Formula  Space group  Case  Theory  Remark  Result  lab value
anatase HfO2  I41/amd  at 3 GPa  r²SCAN0  -  calculated band gap 7.3 eV  HfO2 (phase not stated) at ambient pressure: band gap 5.68 eV
CsLiCdTeSe  No. 20  -  LAK  doubtful: the cell isn't fully relaxed  calculated band gap 2.2 eV  -
Sc2GaN3  No. 59  constrained to the Sc2AlN3 lattice  HSE06 hybrid DFT  -  calculated smallest direct gap 1.814 eV  -
KRbIn2As2O  No. 8  -  PET-MAD-S 1.6 (machine-learned potential)  -  volume 27 Å³/atom  -
SrCa2Ag  P4mm  -  PET-OMat-S (machine-learned potential)  -  lowest optical phonon at the zone centre (negative if imaginary) 66.89 cm⁻¹  -
CsO3Cl  R3m  -  MACE-MPA-0 (machine-learned potential)  -  volume 22 Å³/atom  volume 19.67 Å³/atom (298 K, diffraction)
Sr4SSe3  No. 123  -  DFT-LDA  -  elastic constant C13 16.24 GPa; elastic constant C33 123.7 GPa; elastic constant C44 22.96 GPa; Poisson's ratio (Hill average) 0.241; longitudinal speed of sound in a polycrystal 4.563 km/s; transverse speed of sound in a polycrystal 2.666 km/s  -
Cd2SeTe  P3m1  -  DFT-LDA  -  formation energy -0.4 eV/atom  -
SbO2At  No. 63  (001)-plane biaxial strain: -1%  r²SCAN+D3(BJ)  -  volume 20 Å³/atom  -
Au2Ag3  I4/mmm  at 3 GPa  PET-OMat-S (machine-learned potential)  -  volume 17 Å³/atom  -
TiPdTe4  No. 164  -  PET-OMat-S (machine-learned potential)  -  elastic constant C44 11.07 GPa; Poisson's ratio (Hill average) 0.338; longitudinal speed of sound in a polycrystal 2.668 km/s; transverse speed of sound in a polycrystal 1.321 km/s; elastic Debye temperature 147.1 K  -
Ga3AlP2As2  No. 42  shear strain of +5.4% between the [010] and [001] directions  DFT (PBEsol)  doubtful  mean electronic relative permittivity 11.24; long-wavelength refractive index (mean over directions) 3.352  -
Ge2SeTe  No. 160  (0001)-plane biaxial strain: +3%  rev-vdW-DF2  -  energy relative to the unstrained cell 11.55 meV/atom; mean in-plane stress, positive in tension 2.258 GPa  -
MgZn2In2Se6  P1  -2% biaxial strain in the (100) plane  MACE-MPA-0 (machine-learned potential)  -  lowest optical phonon at the zone centre (negative if imaginary) 45.07 cm⁻¹  -
MgMnCo2  No. 123  (001)-plane biaxial strain: -0.75%  HSE03  doubtful: it relaxed to a cell whose proportions differ from the given one's by over 8%; without LO-TO splitting  highest zone-center phonon frequency 249 cm-1  -
TiZn2Sb  No. 119  -  MACE-MPA-0 (machine-learned potential)  -  lowest optical phonon at the zone centre (negative if imaginary) 97.84 cm⁻¹  -